Simulation summary

GeSi2N4 (No. 11), -3.6% biaxial strain parallel to (001), zero out-of-plane strain by GFN1-xTB (tight binding) → calculated minimum vertical band gap 4.549 eV
K2CaC2O6 (No. 166), biaxially strained by -0.5% in the (0001) plane by HSE06@PBE → calculated minimum vertical band gap 6.156 eV
Pb2ZrGeO6 (No. 25) by PBE0 → calculated minimum vertical band gap 4.134 eV
YPb2TaO6 (No. 25) by mBJ → calculated minimum vertical band gap 3.544 eV
Ag2ZnSnS4 (I-42m), +0.75% biaxial strain in the (110) plane by optB88-vdW (remark: doubtful: the gap is so narrow that the bands may be crossed or inverted) → calculated minimum vertical band gap 0.098 eV
Y2Bi2Se3Te3 (No. 8), biaxially strained by -4.5% in the (100) plane by vdW-DF-C09 → calculated minimum vertical band gap 1.098 eV
ScPb2NbO6 (No. 38), biaxially strained by -1.5% in the (001) plane by HSEsol → calculated minimum vertical band gap 3.799 eV [experimental value: unstrained ScPb2NbO6 (alloy, Pm-3m): band gap 3.2 eV (optical absorption edge)]
vacancy-ordered double perovskite Rb2SeBr6 (Fm-3m) by HSE06@PBE → calculated minimum vertical band gap 2.791 eV
Zn3S2Te (No. 156), biaxially strained by +1% in the (0001) plane by PBEsol → calculated minimum vertical band gap 0.356 eV
LaCuOSe (P4/nmm), -2% uniaxial strain along [100] by HSE06 → calculated minimum vertical band gap 2.632 eV [experimental value: unstrained LaCuOSe (ZrCuSiAs type, P4/nmm): band gap 2.8 eV]
alpha-Bi2SeO5 (Aem2), -3% biaxial strain in the (100) plane by HSE06 → calculated minimum vertical band gap 3.990 eV
Mg2BiSb3O12 (Cmm2) by HSE06@PBE → calculated minimum vertical band gap 2.274 eV
Al4TeSe2S (No. 156) by HSE06@PBE → calculated minimum vertical band gap 1.948 eV
WSe2, freestanding sheet by HSE06 → calculated minimum vertical band gap 2.013 eV
Sr3As4 (Fdd2), on the lattice of Sr3P4 by PBEsol → calculated minimum vertical band gap 0.648 eV
Cs3RbCl4 (No. 65), uniaxially strained by +2% along [010] by HSE06@PBE → calculated minimum vertical band gap 6.152 eV
InGa2B3N6 (No. 156), at a pressure of 1.5 GPa by HSE06@PBE → calculated minimum vertical band gap 1.684 eV
Na3SbO3 (No. 217) by PBEsol → calculated minimum vertical band gap 3.091 eV
GeSi3 (No. 8), uniaxially strained by +0.5% along [100] by GFN1-xTB (tight binding) → calculated minimum vertical band gap 0.585 eV
Cd7ZnS8 (P3m1), +1.6% biaxial strain in the (11-20) plane, other dimensions held by LDA → calculated minimum vertical band gap 0.839 eV
beta-Y2Si2O7 (C2/m), +1.5% uniaxial strain along [010] by PBE0@PBE → calculated minimum vertical band gap 7.295 eV
WMoSe4 (No. 187), uniaxially strained by -2.25% along [0001] by PBE0@PBE → calculated minimum vertical band gap 2.601 eV [experimental value: unstrained WMoSe4 (alloy, P63/mmc): smallest direct gap 1.6 eV (80 K, reflectance)]
WSSe (Pm), -2.4% biaxial strain in the (001) plane by PBE+rVV10L → calculated minimum vertical band gap 0.996 eV [experimental value: WSSe (alloy, P63/mmc): optical gap 1.77 eV (1 layer, micro-photoluminescence peak)]
Ruddlesden-Popper Sr2HfO4 (No. 139) by HSE03 → calculated minimum vertical band gap 5.179 eV
LiOH (P4/nmm), +1.5% uniaxial strain along [100] by HSE06@PBE → calculated minimum vertical band gap 6.105 eV
Bi2STe2 (No. 160), at a pressure of 3 GPa by HSE06@PBE → calculated minimum vertical band gap 0.816 eV [experimental value: Bi2STe2 (R-3m) at ambient pressure: band gap 0.22 eV (polycrystal, from the Seebeck coefficient against temperature)]
CsKPdBr4 (No. 47), applied [100]–[010] shear of +2.25% by r²SCAN → calculated minimum vertical band gap 1.489 eV
BaAl2HfO6 (R32) by PBEsol+U → calculated minimum vertical band gap 3.229 eV
Cd3S2Se (No. 156), biaxially strained by -2% in the (0001) plane by PBE0@PBE → calculated minimum vertical band gap 2.183 eV
In4GaAs5 (No. 119) by HSE06 → calculated minimum vertical band gap 0.207 eV [experimental value: In0.8Ga0.2As (alloy, zinc blende, F-43m): band gap 0.56 eV (film, 77 K, photoluminescence)]
CuAu-ordered Ga2AsSb (P-4m2), +1.2% biaxial strain in the (001) plane by PBE0 (remark: doubtful: the run may have ended in a false, metastable or unconverged electronic or spin state) → calculated minimum vertical band gap 0.171 eV [experimental value: unstrained GaAs0.5Sb0.5 (alloy, F-43m): band gap 0.81 eV]
spinel MgRh2O4 (Fd-3m) by PBEsol → calculated minimum vertical band gap 1.048 eV